| crystal | space group | system | functional | remark | result | measured |
|---|---|---|---|---|---|---|
| PdAu₂In₃ | No. 65 | -2% biaxial strain in the (100) plane | PET-OMAD-S (machine-learned potential) | doubtful: it relaxed to a cell whose proportions differ from the given one's by over 8% | energy relative to the unstrained cell 5.791 meV/atom; mean in-plane stress, positive in tension -2.365 GPa | - |
| CsW₃O₉ | No. 191 | - | LDA | - | density of states within about 0.4 eV of the Fermi level 0.127 states/eV per atom | - |
| Mg3ZnSn2O8 | R-3m | +0.8% uniaxial strain along [0001] | PBEsol | - | mean transverse strain -0.202 % | - |
| tetragonal silver indium sulfide | - | +3% biaxial strain in the (110) plane | PET-OMat-S (machine-learned potential) | - | energy relative to the unstrained cell 11.37 meV/atom; mean in-plane stress, positive in tension 2.398 GPa | - |
| In₂CS | No. 160 | +2% biaxial strain in the (0001) plane, other dimensions held | LDA | - | energy relative to the unstrained cell 10.29 meV/atom; mean in-plane stress, positive in tension 3.905 GPa | - |
| CsAgF2 | P4/mmm | - | PBEsol | without LO-TO splitting | highest zone-center phonon 289 cm⁻¹ | - |
| HfTi₅N₆ | No. 12 | - | RPBE | - | volume 10.2 Å³ per atom | - |
| lithium indium oxide | No. 166 | - | PBEsol | - | elastic Debye temperature 429.9 K | - |
| 2H-silicon carbide | - | at 15 GPa | PBEsol | - | lowest optical phonon at the zone centre (negative if imaginary) 250.2 cm⁻¹; mean electronic relative permittivity 6.985 | SiC (2H, P63mc) at ambient pressure: electronic permittivity = 6.51 (in the basal plane) |
| molybdenum phosphide | No. 187 | -1.2% biaxial strain in the (0001) plane | rSCAN | - | computed band gap 0.00 eV | unstrained MoP (P-6m2): band gap = 0 eV (a metal, no gap) |
| hafnium nitride bromide | No. 59 | at 4 GPa | PBE+D3(BJ) | - | lowest optical phonon at the zone centre (negative if imaginary) 53.20 cm⁻¹; mean electronic relative permittivity 5.922 | - |
| ordered Ta₀.₈Nb₀.₂C | No. 166 | - | PET-OMat-S (machine-learned potential) | - | bulk modulus 310 GPa | - |
| In₅GaN₆ | No. 156 | -3% uniaxial strain along [11-20] | HSE06 | - | computed smallest direct gap 0.762 eV | - |
| TiTa2C2Si | P-3m1 | - | MACE-MPA-0 (machine-learned potential) | - | volume 12.7 Å³ per atom | - |
| HfZrGe₂O₈ | No. 3 | +1% biaxial strain in the (100) plane | PBE | - | energy relative to the unstrained cell 1.496 meV/atom; mean in-plane stress, positive in tension 1.853 GPa | - |
| Ge2O3 | P21/c | - | MACE-MPA-0 (machine-learned potential) | - | volume 11.6 Å³ per atom | - |
| Y2Sc5InN8 | P4/mmm | - | PET-MAD-S 1.6 (machine-learned potential) | - | bulk modulus 177 GPa | - |
| copper gallium oxide | No. 156 | at 4 GPa | PBE+D3 | doubtful: the average over energy may be far from the value at the Fermi level itself, and can even change the other way | density of states within about 0.2 eV of the Fermi level 0.399 states/eV per atom | - |
| Hf3TiSe8 | - | sheet, -0.5% uniaxial strain in its plane, at right angles to a shortest lattice vector | PBE | doubtful: the gap is so narrow that the bands may be inverted | electron effective mass 0.39 electron masses | - |
| ordered Al₀.₅Ga₀.₅N | No. 123 | - | PBE+D3 | - | elastic constant C33 389.0 GPa; elastic constant C44 256.2 GPa; Poisson's ratio (Hill average) 0.195; longitudinal speed of sound in a polycrystal 9.186 km/s; transverse speed of sound in a polycrystal 5.652 km/s; elastic Debye temperature 892.8 K | - |
| lanthanum lutetium oxide | No. 12 | +2% uniaxial strain along [100], other dimensions held | PBEsol | - | electron effective mass 1.21 electron masses | - |
| SrSc₂NbO₆ | No. 155 | - | PBE | - | formation energy -2.89 eV per atom | - |
| YAl₅N₆ | No. 164 | at 4 GPa | PET-MAD-S 1.6 (machine-learned potential) | - | volume 9.1 Å³ per atom | - |
| Rb2PdC2 | P-3m1 | - | HSE06 | - | computed smallest direct gap 2.366 eV | smallest direct gap = 2.77 eV (powder, diffuse reflectance) |
| Sr₅Re₅Si₆ | No. 8 | - | PBE | doubtful: it includes the strain energy of another functional's geometry | formation energy 0.16 eV per atom | - |
| ordered Ba₁.₅Sr₀.₅Bi | No. 71 | -1.5% biaxial strain in the (010) plane | PBE | - | volume 44.2 Å³ per atom | - |
| rock-salt vanadium carbide | No. 225 | - | PBEsol | - | density of states within about 0.2 eV of the Fermi level 0.551 states/eV per atom; mean Fermi velocity 4.769 10⁵ m/s; shear modulus (Hill average) 225.4 GPa; Young's modulus (Hill average) 549.0 GPa; elastic constant C11 696.5 GPa; elastic constant C12 138.5 GPa | shear modulus = 159 GPa, Young's modulus = 434 GPa (297 K) |
| platinum digermanide | No. 139 | - | PBEsol | - | formation energy -0.02 eV per atom | - |
| ordered Cd₀.₅Zn₀.₅O | No. 160 | +2% uniaxial strain along [0001] | B3LYP | - | computed band gap 1.66 eV | - |
| yttrium nickel borocarbide | No. 139 | - | PBE | - | formation energy -0.54 eV per atom | - |
| HfCrN₂ | No. 187 | - | PBEsol | without LO-TO splitting | highest zone-center phonon 619 cm⁻¹ | - |
| Co10Pd5Ni | Pm | +1% uniaxial strain along [001] | PBEsol | - | volume 11.9 Å³ per atom | - |